Be4SeO3 in P-43m, cubic / LDA (remark: doubtful) / harmonic average of the effective mass of holes over crystal directions: 0.742 m_e
Fe-Pd-Al compound Fe2Pd2Al in R-3m, rhombohedral / HSE06 / magnetic moment per atom: 1.3 μ_B/atom
magnesium telluride in P42/mnm, tetragonal, at 1.5 GPa / r2SCAN / calculated direct band gap: 3.231 eV [lab value: MgTe (F-43m) at ambient pressure: band gap = 3.5 eV (quoted in the Experimental column of Table 1)]
Ta4CN3 in Cmm2 / rev-vdW-DF2 / D(E) averaged from about 0.2 eV below to about 0.2 eV above EF: 0.415 states/eV per atom
BaNbSbO6 in Cm, monoclinic / HSE06 / calculated energy gap: 4.7 eV
ordered W0.5Mo0.5O3 in R3m, rhombohedral, at 4 GPa / revPBE0 / calculated energy gap: 4.2 eV
Sc6Al2O (scandium aluminum oxide) in Fm-3m, cubic / MACE-MPA-0 (machine-learned potential) / atomic volume: 19 Å³ per atom
1T-hafnium(IV) selenide, -0.5% uniaxial strain along [0001] / r²SCAN+D3(BJ) / atomic volume: 25 Å³ per atom
NiPtO3 (nickel platinum oxide) in R-3, rhombohedral / RS-DDH / calculated energy gap: 2.6 eV
Na2Li2BaP2 (sodium lithium barium phosphide) in R-3m, rhombohedral / PBEsol / atomic volume: 22 Å³ per atom
W-Co-Ni compound WCo2Ni in P4/mmm, tetragonal / SOGGA (remark: doubtful: the average over energy may be far from the value at the Fermi level itself, and can even change the other way) / D(E) averaged from about 0.2 eV below to about 0.2 eV above EF: 0.511 states/eV per atom
In4AlN4Sb in R3m, rhombohedral / PET-OMat-S (machine-learned potential) / min. optical phonon freq. at Γ (imag. as negative): 37.16 1/cm